| crystal | space group | system | functional | remark | magnetization M [Bohr magnetons per atom] | experimental value |
|---|---|---|---|---|---|---|
| VAu2 | Cmcm, no. 63 | - | PBEsol | - | 0.00 | - |
| rhombohedral bismuth ferrite | - | -1.5% uniaxial strain along [0001] | TM | - | 0.00 | BiFeO3 (perovskite): saturation moment per atom = 0.01 μB (in a saturating field, 5 K, weak ferromagnetism of canted antiferromagnet, epitaxial film, SQUID magnetometry) |
| Mg2MnHgTe4 | P3m1, no. 156 | on the lattice of Mg2CdHgTe4 | PBEsol | - | 0.62 | - |
| CaMnAgGe2 | F222, no. 22 | - | PBEsol | - | 0.72 | - |
| MnFeB2 | Amm2, no. 38 | +3% biaxial strain in the (001) plane | LDA | - | 0.82 | unstrained MnFeB2 (alloy, Pnma): saturation moment per atom = 0.6816 μB (magnetometry) |
| TiAgAu | I4mm, no. 107 | - | WC | - | 0.13 | - |
| Mn2Ge | P6_3/mmc, no. 194 | - | PBEsol+SOC | - | 1.79 | - |
| Mn3Ge | P6_3/mmc, no. 194 | - | HSE06 | - | 3.15 | Mn3Ge (D0_22, I4/mmm): saturation moment per atom = 0.23 μB (298 K, composition Mn3.4Ge) |
| Eu4STe3 | C2/m | - | HSE06 | - | 3.50 | - |
| Sr2MnO2Cl2 | I4/mmm | -1.6% uniaxial strain along [001] | r2SCAN | - | 0.71 | - |
| BaCo2Sb2 | I4/mmm, no. 139 | - | PBEsol+SOC | - | 0.35 | - |
| V4GeSn3 | P-43m | - | r²SCAN+SOC | not the ground state | 1.44 | - |
| MnCN2 | P-6m2 | on the lattice of FeCN2 | AM05 | - | 0.00 | - |
| VNi5 | P4/mmm, no. 123 | - | r²SCAN+rVV10 | - | 0.47 | - |
| Co3MgC | Pm-3m, no. 221 | on the lattice of Co3ZnC | PBEsol | - | 0.20 | - |
| Sr2RuZnO6 | C2/m, no. 12 | - | BLYP+U | - | 0.20 | - |
| 1T-MnSe2 | P-3m1 | - | BEEF-vdW | doubtful: it relaxed to a cell whose proportions differ from the given one's by over 8% | 0.98 | MnSe2 (P-3m1): saturation moment per atom = 1.3 μB (monolayer, film, approximate, MBE-grown on GaSe-seeded GaAs) |
| TiPt2Ni | P4/mmm, no. 123 | on the lattice of ZrPt2Ni | LDA | - | 0.00 | - |
| V3S5Se | P3m1, no. 156 | - | optPBE-vdW | - | 0.29 | - |
| NaRuF6 | R-3 | +0.5% biaxial strain in the (0001) plane | PBEsol | doubtful: it relaxed to a cell whose proportions differ from the given one's by over 8% | 0.38 | - |
| spinel MgV2O4 | Fd-3m, no. 227 | +3% biaxial strain in the (001) plane, other dimensions held | r²SCAN+D3(BJ)-ATM | not the ground state | 0.57 | - |
| Ti2NiGa | P4/mmm | on the lattice of Sc2NiGa | LDA | - | 0.00 | - |
| cobalt trifluoride | R-3c, no. 167 | - | r2SCAN | - | 1.00 | - |
| LaPdMnGe2 | I-4m2, no. 119 | - | PBEsol | - | 0.73 | - |
| CoSnCl4F2 | P-1 | - | HSEsol | - | 0.38 | - |
| FeCo2Ga | Fm-3m | - | LDA | - | 1.20 | saturation moment per atom = 1.29 μB (at 4.2 or 5 K) |
| CrSn2 | P6_222, no. 180 | - | TASK | not the ground state | 1.39 | - |
| Nb2CrMn | Fm-3m | on the lattice of Nb2CrRu | PBEsol | - | 0.00 | - |
| spinel nickel germanate | - | -1% biaxial strain in the (001) plane | r2SCAN | - | 0.57 | - |
| VFeCoGa | F-43m, no. 216 | +1.6% biaxial strain in the (001) plane, other dimensions held | PBEsol+SOC | - | 0.25 | - |
| FeRh4Ge3 | P4/mmm, no. 123 | on the lattice of FeCo4Ge3 | HSE06 | - | 0.50 | - |
| TiAg5 | P4/mmm, no. 123 | on the lattice of ZrAg5 | SCAN | - | 0.23 | - |